Comparing methods with experiment: bulk modulus

PtMn3 (Pm-3m)
- experiment: 111 GPa
- calculated, SevenNet-l3i5 (machine-learned potential): 262.4 GPa

Bi4O7 (P-1)
- experiment: 101 GPa (synchrotron powder XRD in a diamond anvil cell)
- calculated, DFT (r2SCAN): 79.1 GPa
- calculated, r²SCAN+D4: 87 GPa
- calculated, r²SCAN+rVV10: 91 GPa

alpha-MnS (Fm-3m)
- experiment: 81 GPa (298 K, isothermal)
- experiment: 72 GPa (alabandite, powder, isothermal, static compression)
- experiment: 74 GPa (powder, X-ray diffraction in a diamond anvil cell)
- calculated, PET-OMat-S (machine-learned potential): 61.73 GPa
- calculated, r²SCAN+rVV10: 87 GPa
- calculated, DFT (PBEsol): 70.37 GPa
- calculated, r²SCAN+U+rVV10: 86 GPa
- calculated, DFT (r2SCAN): 84 GPa
- calculated, DFT (PBE): 77 GPa

L12 HfIr3
- experiment: 279 GPa (powder, high-pressure X-ray diffraction)
- calculated, PET-OMat-S (machine-learned potential): 270.8 GPa
- calculated, MACE-MPA-0 (machine-learned potential): 270.8 GPa
- calculated, DFT-LDA: 323.8 GPa
- calculated, revPBE: 268.1 GPa
- calculated, DFT (PBEsol): 308.3 GPa
- calculated, hybrid DFT (HSE06): 308 GPa
- calculated, DFT (PBE): 279 GPa
- calculated, DFT (r2SCAN): 301 GPa

PbFCl-type SrBrF
- experiment: 52 GPa
- experiment: 51 GPa
- calculated, DFT (PBEsol): 45.8 GPa
- calculated, PET-OMAD-S (machine-learned potential): 42.85 GPa
- calculated, r²SCAN+rVV10: 48 GPa
- calculated, DFT (r2SCAN): 42 GPa

chalcopyrite CuGaTe2 (I-42d)
- experiment: 44 GPa (chalcopyrite)
- experiment: 51.5 GPa (from speeds of sound)
- calculated, DFT-LDA: 61.8 GPa
- calculated, revTPSS: 53.2 GPa
- calculated, PBE0: 52.7 GPa
- calculated, vdW-DF2: 35.6 GPa
- calculated, DFT (PBEsol): 56.18 GPa
- calculated, PET-OMAD, Reuss's bound at 300 K, on a structure that the potential relaxed and DFT didn't: 51.7 GPa
- calculated, RPBE: 41.4 GPa
- calculated, DFT (r2SCAN): 55 GPa

zero-dimensional perovskite Cs4PbBr6 (R-3c)
- experiment: 10.5 GPa (single crystal, high-pressure single-crystal XRD)
- calculated, r²SCAN+rVV10: 14.3 GPa

fergusonite LaNbO4 (C2/c)
- experiment: 111 GPa
- calculated, r²SCAN+rVV10: 123 GPa
- calculated, DFT (PBEsol): 127.2 GPa
- calculated, PET-OMAD-S (machine-learned potential): 116.9 GPa
- calculated, r²SCAN+U: 103 GPa
- calculated, DFT (r2SCAN): 103 GPa

alpha-HgS
- experiment: 19.4 GPa (powder, high-pressure X-ray diffraction to 20 GPa)
- calculated, DFT (r2SCAN): 17 GPa

monoclinic fergusonite-type HoNbO4
- experiment: 185 GPa (fergusonite, monoclinic, 300 K, high-pressure powder XRD)
- calculated, r²SCAN+rVV10: 165 GPa
- calculated, DFT (r2SCAN): 159 GPa

YLF (LiYF4)
- experiment: 81 GPa
- calculated, PBE+D3: 82.7 GPa
- calculated, DFT (PBEsol): 84.3 GPa
- calculated, DFT-LDA: 96.7 GPa
- calculated, rVV10: 84.6 GPa
- calculated, DFT (r2SCAN): 87 GPa
- calculated, hybrid DFT (HSE06): 84.5 GPa
- calculated, DFT (PBE): 77.9 GPa
- calculated, PBE0: 84.7 GPa

post-perovskite CaIrO3
- experiment: 180.2 GPa (powder, in situ x-ray diffraction under pressure)
- experiment: 181 GPa (single crystal, single-crystal compression to 8 GPa)
- calculated, DFT (PBEsol): 175 GPa
- calculated, vdW-DF-cx: 174 GPa
- calculated, DFT (r2SCAN): 180 GPa
- calculated, optB86b-vdW: 171 GPa
- calculated, LAK: 169 GPa
- calculated, DFT (PBE): 159 GPa
- calculated, BEEF-vdW: 149 GPa
- calculated, DFT-LDA: 192 GPa